* AlZnAsSe in R3m, #160: r²SCANh computed bandgap 2.55 eV
* IrAgF7 in Pnma, #62: r²SCAN0 computed bandgap 3.10 eV
* ZnCu2GeTe3S in Cm, #8: r²SCANh computed bandgap 0.52 eV
* Zn2HgTe3 in Cc, #9: HSE06 hybrid DFT computed bandgap 1.37 eV
* ordered Sn0.5Ge0.5Te in Pm, #6: HSE06 hybrid DFT computed bandgap 0.25 eV
* Ta3O7F in Cmmm, #65: r²SCANh computed bandgap 3.62 eV
* CdZn7O8 in P3m1: HSE06 hybrid DFT computed bandgap 2.22 eV
* Hg4O3F2 in C2/c: TASK computed bandgap 1.99 eV
* PbSb2O6-type SrSb2O6 in P-31m: HSE06 hybrid DFT computed bandgap 4.83 eV [experimental value: band gap = 5.0 eV (powder, optical)]
* gamma-AlTi: r2SCAN meta-GGA computed bandgap 0.00 eV [experimental value: AlTi (phase not stated): band gap = 0 eV (metallic, no gap)]
* CdSrB2O5 in C2/c, #15: r²SCANh computed bandgap 4.91 eV
* CuBC4N4 in P-43m, #215: DD-RSH-CAM with spin-orbit coupling computed bandgap 7.36 eV